Calculated properties

compound	space group	case	theory	calculated energy band gap [eV]	expt.
vacancy-ordered double perovskite Cs2TeBr6	-	(111) face, 6.3 Å film	HSE06	3.05	bulk Cs2TeBr6 (Fm-3m): optical gap = 1.9 eV (powder, absorption edge)
Hf2Zr2S5Te3	#6	sheet, 2 layers	rev-vdW-DF2	0.00	-
calcium tungsten oxide (Ca2WO5)	#5	(001) face, 10.7 Å film	HSE06	5.11	-
YGa3As2N2	#25	-	r²SCAN+rVV10	0.00	-
Hg8S6TeSe	#8	-	HISS	0.50	-
ordered LaP0.8As0.2	-	(001) film, about 11 Å thick ({110} on the underlying cubic axes)	PBEsol	0.00	-
Bi2InSbTe6	-	(010) film, about 10 Å thick (on the ordered crystal's own axes), with Ga for the outermost Sb	LDA	0.00	-
titanium zirconium molybdenum carbide (Ti2ZrMoC4)	#160	(11-20) face, 7.8 Å film	HSE06	0.00	-
Ba2MgSn6 intermetallic	#164	(11-20) face, 13.9 Å film	HSE06	0.00	-
tantalum zinc gallium carbide (Ta4ZnGaC2)	#187	(11-20) face, 4.6 Å film	HISS+SOC	0.00	-
barium vanadium oxide (BaV2O6)	#12	(010) face, 3.7 Å film	HISS	5.07	-
YSc3Ni4	R-3m	(10-10) surface, 6.4 Å film	HSE06	0.00	-